r²SCAN gives Sn2Si3Ge5 [Imm2] a theoretical band gap of 0.48 eV.
PBEsol gives Hf3Ti2Ga3 [P63/mcm] a lattice constant a of 7.784 Å and a lattice constant c of 5.388 Å.
LDA predicts that a RuGa3(1 0 0) slab [#136] (9.6 Å thick film) has a theoretical band gap of 0.00 eV.
PBEsol predicts that CdAlGaS4 [#82] has a hole mass (harmonic mean over directions) of 0.483 m_e, a shear modulus (Hill average) of 22.78 GPa, a Young's modulus (Hill average) of 57.77 GPa, an elastic constant C11 of 61.61 GPa, an elastic constant C12 of 27.64 GPa and an elastic constant C13 of 34.58 GPa.
HSE06@PBE gives Zn replacing Cd (ZnCd) (site 1 of 6) in Cd6S5Se [#8] (1/18 substitution) a theoretical widest gap near the Fermi level of 2.013 eV and a theoretical gap between filled and empty levels of 2.013 eV.
PBEsol predicts that a corundum-type dititanium trioxide(0001) slab [#167] (4.7 Å thick film) (remark: doubtful: it includes the strain energy of another functional's geometry) has a surface energy of 1.24 J/m2.
vdW-DF gives Zn replacing Ge (ZnGe) (site 1 of 2) in Ag5CuGe2 [#25] (25% Zn doping) a density of states within about 0.4 eV of the Fermi level of 0.326 states/eV per atom.
SevenNet-0 (machine-learned potential) gives a diiron trioxide(0001) slab [#167] (6.6 Å thick film) a surface energy of 0.99 J/m2. When Fe2O3 (haematite, R-3c) is measured, the mean surface energy is 1.357 J/m² (surface free energy in vacuo).
vdW-DF gives a neutral Si vacancy (VSi) in β-trisilicon tetranitride (in the nitrogen-rich limit, using a cell of 28 atoms) (remark: doubtful: it includes the strain energy of another functional's geometry) a defect formation energy of 7.87 eV.
PBEsol predicts that WIr3O8 [#148] has an energy of formation of -1.14 eV/atom.
PBEsol predicts that Na2TaNbO6 [#146] has a density of 5.811 g/cm³, a mean distance to the nearest neighbour of 2.014 Å, a lattice constant a of 5.489 Å, a lattice constant c of 13.66 Å and a mean distance from Na to its 6 nearest neighbours of 2.496 Å.
LAK gives Sb replacing W (SbW) (next to 6 S) in W2Mo2S7Te [#156] (1/6 substitution) (remark: doubtful) a net spin moment of the cell of 0.076 μB and a largest spin moment on one atom of 0.034 μB.
LDA predicts that a Ga2AlAs3(0 1 0) slab [#44] (6.0 Å thick film) has an electron affinity of 5.12 eV.
HSE06@PBE gives a neutral O vacancy (VO) (site 2 of 2) in Na2CdSiO4 [#20] (32-atom supercell) a theoretical widest gap near the Fermi level of 3.261 eV and a theoretical gap between filled and empty levels of 3.261 eV.
PBE gives a Pb4S2SeTe(11-20) slab [#160] (11.0 Å thick film) a surface energy of 0.32 J/m2.
LDA predicts that a MoSi2C3(0 1 0) slab [#44] (4.8 Å thick film) (remark: doubtful: it includes the strain energy of another functional's geometry) has a surface energy of 1.79 J/m2.
PBE gives a Cd2SSe(11-20) slab [#166] (6.0 Å thick film) a work function of 5.03 eV.
MACE-MPA-0 (machine-learned potential) predicts that a palladium monosilicide(0 0 1) slab [#129] (20.1 Å thick film) has a surface energy of 1.21 J/m2.
PBEsol predicts that an atomically thin sheet of Ge3H (F substituted for the outermost H atoms) has an ionization energy of 7.04 eV.
PET-OMat-S (machine-learned potential) predicts that a TiPdSi2(1 1 0) slab [#26] (8.8 Å thick film) has a surface energy of 1.05 J/m2.
PBE+D3(BJ) gives Bi replacing Se (BiSe) in tetradymite-type Sb2SeTe2 ((0001) biaxial strain ε_∥ = -0.8% (ordered-cell indexing), 1 of 7 sublattice sites) a lattice constant a of 4.153 Å, a lattice constant c of 29.68 Å, a mean distance from the doped site to its 6 nearest neighbours of 3.072 Å and a change in volume per atom of 0.456 %.
PBE+D3(BJ) predicts that a neutral Mo vacancy (VMo) in 2H-moly disulfide [#194] (biaxial ε_∥ = +1% on (0001), 24 atoms/cell) (remark: doubtful: the moment doesn't fit the electron count, so bands are partly filled on this k-mesh) has a net spin moment of the cell of 1.81 μB and a largest spin moment on one atom of 0.251 μB.
LDA predicts that AlV2Re [#225] has a density of states within about 0.4 eV of the Fermi level of 1.125 states/eV per atom and an energy of mixing from AlRe3 and AlV3 in the Fm-3m structure of -154.0 meV/atom.
PBE+D3(BJ) gives a CsKBr2(11-20) slab [#164] (7.1 Å thick film) (remark: doubtful: it includes the strain energy of another functional's geometry) a surface energy of 0.27 J/m2.
PBEsol gives a NiPtGeSi(1 0 0) slab [#31] (5.3 Å thick film) a surface energy of 1.70 J/m2.
PBE predicts that HfTi2N3 [#155] has a density of states within about 0.4 eV of the Fermi level of 0.603 states/eV per atom, a spin polarisation near the Fermi level of 18.86 % and a largest spin moment on one atom of 0.290 μB.
PET-MAD-S 1.6 (machine-learned potential) predicts that In4GaSb5 [Cm] has an energy of formation of -0.23 eV/atom.
PW91 gives the (010) surface of NbMo [Cmmm] (11.4 Å film) (remark: doubtful: it includes the strain energy of another functional's geometry) a surface energy of 2.39 J/m2.
PET-OMat-S (machine-learned potential) gives β-gallium sesquioxide a volume of 11.0 Å³/atom. In experiments on it, the volume is 10.44 Å³/atom (273 K, diffraction).
PBE+D4 gives BiSbS2I2 [Pmn21] (remark: doubtful) a hole mass (harmonic mean over directions) of 0.558 m_e.
EAM (force field) gives the (0001) surface of alpha-Ti [P63/mmc] (9.3 Å film) a surface energy of 1.28 J/m2. In the lab, Ti (P63/mmc) shows a mean surface energy of 1.7 J/m².
PET-OMat-S (machine-learned potential) gives InGaMgO4 [R3m] a volume of 12.1 Å³/atom.